Q: What does GGA-PBEsol give for monoclinic FeRuGa (P21/m)?
A: The magnetic moment is 0.71 μB/atom.

Q: What does PBEsol+SOC give for trigonal Co3CuInBi (P3m1)?
A: The magnetic moment is 0.21 μB/atom.

Task: estimate the HSE result for rhombohedral RuGaO3 (R-3) (keeping the RuAlO3 lattice).
Answer: magnetic moment 0.20 μB/atom

Q: What does OFR2 give for monoclinic FeNi2Se4 (C2/m) (parallel spin alignment)?
A: The magnetic moment is 0.10 μB/atom.

Q: What does r2SCAN+SOC give for cubic UAl2 (Fd-3m)?
A: The magnetic moment is 0.89 μB/atom.

Q: What does HSE give for cubic perovskite SrFeO3 (Pm-3m) (-1% (001) biaxial strain)?
A: The magnetic moment is 0.80 μB/atom.
When unstrained SrFeO3 (Pm-3m) is measured, the saturation moment per atom is 0.7 μB (in a saturating field, 4 K, pulsed-field magnetization along [111]).

Q: What does WC give for trigonal Cs2CuNiCl6 (P-3m1) (keeping the Rb2CuNiCl6 lattice)?
A: The magnetic moment is 0.10 μB/atom.

Q: What does r2SCAN+rVV10 give for monoclinic Fe2S3N (Pm)?
A: The magnetic moment is 0.16 μB/atom.

Task: estimate the GGA-PBEsol result for trigonal NaCrSe2 (P-3m1) (4.5 GPa).
Answer: magnetic moment 0.75 μB/atom
Measurements on NaCrSe2 (R-3m) at ambient pressure find a saturation moment per atom of 0.75 μB (single crystal, in a saturating field, 2 K, SQUID magnetometry).

Q: What does HSE give for hexagonal NpCl3 (P63/m) (+1.5% [0001] uniaxial strain)?
A: The magnetic moment is 1.00 μB/atom.

Task: estimate the LDA result for Fe2Pt (C2/m) (at 9 GPa).
Answer: magnetic moment 1.84 μB/atom

Task: estimate the r²SCAN result for orthorhombic Fe3Ir2PdNi6 (Pmm2) (+2.4% biaxial strain in (001), no Poisson relaxation).
Answer: magnetic moment 1.28 μB/atom

Q: What does GGA-PBEsol give for tetragonal Mn2N (P42/mnm)?
A: The magnetic moment is 1.14 μB/atom.

Q: What does AM05 give for trigonal MnNi3Ga2 (P-3m1) (120° spiral magnetic order)?
A: The magnetic moment is 0.00 μB/atom.

Q: What does GGA-PBEsol give for orthorhombic MnCr6Al5 (Cmmm) (remark: doubtful)?
A: The magnetic moment is 1.06 μB/atom.

Task: estimate the HSE result for trigonal HfVS3Te (P3m1).
Answer: magnetic moment 0.23 μB/atom

Q: What does PBEsol+SOC give for L12 FePd3 (Pm-3m) (-2.4% [110] uniaxial strain)?
A: The magnetic moment is 1.07 μB/atom.
In the lab, unstrained FePd3 (Cu3Au type, Pm-3m) shows a saturation moment per atom of 1.06 μB (300 K).

Q: What does r²SCAN give for orthorhombic FeCoPtPd (Pmmm)?
A: The magnetic moment is 1.47 μB/atom.

Q: What does HLE17 give for orthorhombic MnGeO3 (Cmcm) (remark: not the ground state)?
A: The magnetic moment is 1.00 μB/atom.

Q: What does HSE give for hexagonal Cr4AlN3 (P63/mmc)?
A: The magnetic moment is 1.41 μB/atom.

Q: What does r²SCAN give for orthorhombic Ni5Cu7 (Cmmm)?
A: The magnetic moment is 0.19 μB/atom.

Task: estimate the vdW-DF2 result for FePt4Ni4 (I4/mmm).
Answer: magnetic moment 0.72 μB/atom

Task: estimate the GGA-PBEsol result for hexagonal UCoGa (P-62m).
Answer: magnetic moment 0.32 μB/atom
Experiment gives UCoGa (P-62m) a saturation moment per atom of 0.2167 μB (spontaneous magnetization).

Q: What does GGA-PBEsol give for monoclinic CaFeIrGe2 (C2) (remark: doubtful: it relaxed to a cell whose proportions differ from the given one's by over 8%)?
A: The magnetic moment is 0.13 μB/atom.

Q: What does AM05 give for cubic VPd3 (Pm-3m) (-1% (001) biaxial strain)?
A: The magnetic moment is 0.31 μB/atom.

Task: estimate the LDA result for CrNbF6 (P4/mmm) (spins ferromagnetic).
Answer: magnetic moment 0.25 μB/atom

Task: estimate the LDA result for trigonal Mn2FePtNi2 (P3m1).
Answer: magnetic moment 1.83 μB/atom

Task: estimate the MS0 result for cubic CsRbCdNiF6 (F-43m) (↑↓↑↓ spin stacking of (001) planes).
Answer: magnetic moment 0.00 μB/atom

Task: estimate the GGA-PBEsol result for Pt5Ni2 (I4/mmm) (+1.5% uniaxial strain along [110], other dimensions held).
Answer: magnetic moment 0.23 μB/atom

Task: estimate the BEEF-vdW result for orthorhombic TaFeNi2 (Amm2).
Answer: magnetic moment 0.23 μB/atom

Q: What does GGA-PBEsol give for tetragonal MnPd (P4/mmm) (+2% (001) biaxial strain) (remark: not the ground state)?
A: The magnetic moment is 2.20 μB/atom.

Task: estimate the r²SCAN result for tetragonal Mn8Co10NiPd (I4/mmm) (5 GPa).
Answer: magnetic moment 1.85 μB/atom